Simulation summary

Formula  Space group  Method  Result  lab value
Cd3ZnS2Te2  R3m  r2SCAN  calculated E_g 0.5 eV  -
ε-elemental iron  -  PBEsol  volume 10 A^3/atom  Fe (Im-3m): volume 11.84 Å³/atom (diffraction)
CsTlNaYCl6  F-43m  LDA  volume 27 A^3/atom  -
Y3Rh2Au  P4/mmm  PBEsol  E_form -0.8 eV atom⁻¹  -
NiAuZn10  Imm2  PBEsol  electronic DOS in a window of about ±0.4 eV centered on the Fermi energy 0.241 states/eV per atom  -
Nb2AlGa  C2/c  PBEsol  volume 16 A^3/atom  -
Pd6NiSn  P4/mmm  r2SCAN  electronic DOS in a window of about ±0.2 eV centered on the Fermi energy 1.260 states/eV per atom  -
Lu2Pb2O7  Fd-3m  r2SCAN  volume 13 A^3/atom  -